First-principles data

HSE06 run on CdZnPbO₄ (cadmium zinc lead oxide) (P2/m) finished: onset of strong absorption (10 per μm) = 2.836 eV, reflectance at 589 nm = 17.61 %, refractive index at 589 nm = 2.443, extinction coefficient at 589 nm = 0.081, refractive index at 193 nm = 2.158, extinction coefficient at 193 nm = 0.735
PBEsol run on CaTiNb2O8 (I-4m2), on the lattice of CaZrNb2O8 finished: onset of strong absorption (10 per μm) = 2.598 eV, reflectance at 589 nm = 21.79 %, refractive index at 589 nm = 2.751, extinction coefficient at 589 nm = 0.026, refractive index at 193 nm = 2.170, extinction coefficient at 193 nm = 1.456
r²SCAN run on CaGeF₆ (P-31c) finished: onset of strong absorption (10 per μm) = 8.109 eV, reflectance at 589 nm = 2.983 %, refractive index at 589 nm = 1.417, extinction coefficient at 589 nm = 0.000, refractive index at 193 nm = 1.522, extinction coefficient at 193 nm = 0.000
r²SCAN run on K₂MgCl₂I₂ (I4/mmm), at 0.5 gigapascals finished: onset of strong absorption (10 per μm) = 5.729 eV, reflectance at 589 nm = 8.694 %, refractive index at 589 nm = 1.836, extinction coefficient at 589 nm = 0.000, refractive index at 193 nm = 2.731, extinction coefficient at 193 nm = 0.463
HSE06 run on Y2S2Te (I4/mmm), on the lattice of Bi2S2Te finished: onset of strong absorption (10 per μm) = 2.429 eV, reflectance at 589 nm = 28.73 %, refractive index at 589 nm = 3.250, extinction coefficient at 589 nm = 0.421, refractive index at 193 nm = 1.601, extinction coefficient at 193 nm = 1.445
SCAN+rVV10 run on Sr₈SnPbO₁₂ (strontium tin lead oxide) (R-3), uniaxial strain ε = +2% along [11-20] finished: onset of strong absorption (10 per μm) = 3.425 eV, reflectance at 589 nm = 12.03 %, refractive index at 589 nm = 2.062, extinction coefficient at 589 nm = 0.000, refractive index at 193 nm = 1.965, extinction coefficient at 193 nm = 0.909
HSE06 run on cinnabar CdTe (P3121), +3.6% shear strain between [11-20] and [0001] finished: onset of strong absorption (10 per μm) = 2.710 eV, reflectance at 589 nm = 32.87 %, refractive index at 589 nm = 3.666, extinction coefficient at 589 nm = 0.273, refractive index at 193 nm = 1.387, extinction coefficient at 193 nm = 2.392; vs observed: unstrained CdTe (F-43m): refractive index 2.7 (mid-IR optics)
LAK run on BeMnS₂ (beryllium manganese sulfide) (I-42d), at 4.5 gigapascals finished: onset of strong absorption (10 per μm) = 3.357 eV, reflectance at 589 nm = 17.94 %, refractive index at 589 nm = 2.470, extinction coefficient at 589 nm = 0.000, refractive index at 193 nm = 2.460, extinction coefficient at 193 nm = 1.249
HSE06 run on BeCd3Se2Te2 (Pmm2), on the lattice of BeHg3Se2Te2 finished: onset of strong absorption (10 per μm) = 2.810 eV, reflectance at 589 nm = 22.94 %, refractive index at 589 nm = 2.829, extinction coefficient at 589 nm = 0.154, refractive index at 193 nm = 1.880, extinction coefficient at 193 nm = 2.139
r²SCAN run on CdGa2Te4 (P-42m), on the lattice of MgGa2Te4 finished: onset of strong absorption (10 per μm) = 2.167 eV, reflectance at 589 nm = 31.08 %, refractive index at 589 nm = 3.463, extinction coefficient at 589 nm = 0.424, refractive index at 193 nm = 1.445, extinction coefficient at 193 nm = 2.292; vs observed: unstrained CdGa2Te4 (I-4): refractive index 3 (spectroscopic ellipsometry)
PBEsol run on Li2TaBiO6 (R3), +4.5% shear strain between [0001] and [11-20] finished: onset of strong absorption (10 per μm) = 2.182 eV, reflectance at 589 nm = 28.69 %, refractive index at 589 nm = 3.272, extinction coefficient at 589 nm = 0.320, refractive index at 193 nm = 1.695, extinction coefficient at 193 nm = 1.217
r²SCAN run on Zn2In2As2SeS (Pm), +3.38% shear strain between [100] and [010] finished: onset of strong absorption (10 per μm) = 2.394 eV, reflectance at 589 nm = 28.55 %, refractive index at 589 nm = 3.272, extinction coefficient at 589 nm = 0.257, refractive index at 193 nm = 1.756, extinction coefficient at 193 nm = 2.222
HSE06 run on In₃GaAl₂Sb₅P (Cm) finished: onset of strong absorption (10 per μm) = 1.944 eV, reflectance at 589 nm = 38.91 %, refractive index at 589 nm = 4.194, extinction coefficient at 589 nm = 0.696, refractive index at 193 nm = 0.935, extinction coefficient at 193 nm = 2.445
mBJ run on gray elemental selenium (remark: doubtful: the result may owe much to the strain of another method's geometry) finished: onset of strong absorption (10 per μm) = 2.290 eV
r2SCAN+D3(BJ) run on ZrSn₄S₄Se₆ (P3m1) finished: onset of strong absorption (10 per μm) = 2.028 eV, reflectance at 589 nm = 32.87 %, refractive index at 589 nm = 3.594, extinction coefficient at 589 nm = 0.557, refractive index at 193 nm = 2.139, extinction coefficient at 193 nm = 2.586
r2SCAN+D4 run on AgBC4P4 (P-43m) finished: onset of strong absorption (10 per μm) = 3.357 eV, reflectance at 589 nm = 15.29 %, refractive index at 589 nm = 2.284, extinction coefficient at 589 nm = 0.000, refractive index at 193 nm = 0.962, extinction coefficient at 193 nm = 0.438
HSE06 run on SbInO₃ (Pnma) finished: onset of strong absorption (10 per μm) = 3.590 eV, reflectance at 589 nm = 15.96 %, refractive index at 589 nm = 2.330, extinction coefficient at 589 nm = 0.000, refractive index at 193 nm = 2.603, extinction coefficient at 193 nm = 1.107
GW (G0W0@r2SCAN) run on MgZn5S4Te2 (R3) finished: onset of strong absorption (10 per μm) = 4.264 eV, reflectance at 589 nm = 17.80 %, refractive index at 589 nm = 2.460, extinction coefficient at 589 nm = 0.000, refractive index at 193 nm = 2.910, extinction coefficient at 193 nm = 1.784
r²SCAN run on SnPbMg₂Se₂Te₂ (P3m1), under biaxial strain of -2% in the (0001) plane finished: onset of strong absorption (10 per μm) = 2.352 eV, reflectance at 589 nm = 32.31 %, refractive index at 589 nm = 3.630, extinction coefficient at 589 nm = 0.119, refractive index at 193 nm = 1.699, extinction coefficient at 193 nm = 1.647
r²SCAN run on AuBi2S3F (P21/m) finished: onset of strong absorption (10 per μm) = 1.190 eV, reflectance at 589 nm = 41.51 %, refractive index at 589 nm = 3.523, refractive index at 193 nm = 1.385, extinction coefficient at 193 nm = 1.941
HSE06 run on TiZrO₄ (titanium zirconium oxide) (C2/m), uniaxial strain ε = -1.5% along [001] finished: onset of strong absorption (10 per μm) = 5.016 eV, reflectance at 589 nm = 12.89 %, refractive index at 589 nm = 2.120, extinction coefficient at 589 nm = 0.000, refractive index at 193 nm = 2.159, extinction coefficient at 193 nm = 1.264; vs observed: TiZrO4 (Pbcn): refractive index 2.2 (film, at 500 nm)
HSE06 run on BS (Fmm2), on the lattice of BSe finished: onset of strong absorption (10 per μm) = 3.893 eV, reflectance at 589 nm = 17.27 %, refractive index at 589 nm = 2.422, extinction coefficient at 589 nm = 0.000, refractive index at 193 nm = 3.778, extinction coefficient at 193 nm = 1.188
HSE06 run on BaGeAs₂O₈ (C2/m), (001) in-plane biaxial strain of +1.6%, no out-of-plane cell relaxation finished: onset of strong absorption (10 per μm) = 6.047 eV, reflectance at 589 nm = 7.404 %, refractive index at 589 nm = 1.748, extinction coefficient at 589 nm = 0.000, refractive index at 193 nm = 2.090, extinction coefficient at 193 nm = 0.248
PBEsol run on Rb₂KNb₃O₉ (rubidium potassium niobium oxide) (P3m1), at 6 gigapascals finished: onset of strong absorption (10 per μm) = 2.922 eV, reflectance at 589 nm = 21.33 %, refractive index at 589 nm = 2.716, extinction coefficient at 589 nm = 0.000, refractive index at 193 nm = 1.430, extinction coefficient at 193 nm = 0.247
r²SCAN run on ZnPtO₃ (zinc platinum oxide) (Cmmm) finished: onset of strong absorption (10 per μm) = 2.489 eV, reflectance at 589 nm = 25.95 %, refractive index at 589 nm = 3.059, extinction coefficient at 589 nm = 0.217, refractive index at 193 nm = 1.906, extinction coefficient at 193 nm = 1.565
r²SCAN run on Cs₂PdMgBr₆ (cesium palladium magnesium bromide) (I4/mmm) finished: onset of strong absorption (10 per μm) = 2.092 eV, reflectance at 589 nm = 20.11 %, refractive index at 589 nm = 2.510, extinction coefficient at 589 nm = 0.497, refractive index at 193 nm = 2.139, extinction coefficient at 193 nm = 0.385
PBEsol run on BeHgMgS₃ (beryllium mercury magnesium sulfide) (Imm2) finished: onset of strong absorption (10 per μm) = 2.612 eV, reflectance at 589 nm = 23.41 %, refractive index at 589 nm = 2.866, extinction coefficient at 589 nm = 0.141, refractive index at 193 nm = 2.465, extinction coefficient at 193 nm = 1.854
HSE06 run on Ca3Mg2Cu2P4 (P-3m1) finished: onset of strong absorption (10 per μm) = 2.616 eV, reflectance at 589 nm = 31.19 %, refractive index at 589 nm = 3.529, extinction coefficient at 589 nm = 0.044, refractive index at 193 nm = 1.969, extinction coefficient at 193 nm = 2.280
HSE06 run on bismuth orthophosphate (BiPO₄) (I4₁/amd) finished: onset of strong absorption (10 per μm) = 6.083 eV, reflectance at 589 nm = 9.609 %, refractive index at 589 nm = 1.899, extinction coefficient at 589 nm = 0.000, refractive index at 193 nm = 2.664, extinction coefficient at 193 nm = 0.731
rSCAN run on lutetium orthoaluminate (LuAlO₃) (R3m) finished: onset of strong absorption (10 per μm) = 5.896 eV, reflectance at 589 nm = 12.00 %, refractive index at 589 nm = 2.060, extinction coefficient at 589 nm = 0.000, refractive index at 193 nm = 2.979, extinction coefficient at 193 nm = 0.695; vs observed: LuAlO3 (Pnma): refractive index 1.94 (single crystal, at 365 nm, Ce-activated)
r²SCAN run on YLuMg2P2O2 (P2/m) finished: onset of strong absorption (10 per μm) = 3.728 eV, reflectance at 589 nm = 21.71 %, refractive index at 589 nm = 2.745, extinction coefficient at 589 nm = 0.000, refractive index at 193 nm = 1.565, extinction coefficient at 193 nm = 2.370
mBJ run on Si₂C₃ (C2/m) finished: onset of strong absorption (10 per μm) = 3.172 eV, reflectance at 589 nm = 25.48 %, refractive index at 589 nm = 3.039, extinction coefficient at 589 nm = 0.000, refractive index at 193 nm = 3.276, extinction coefficient at 193 nm = 1.663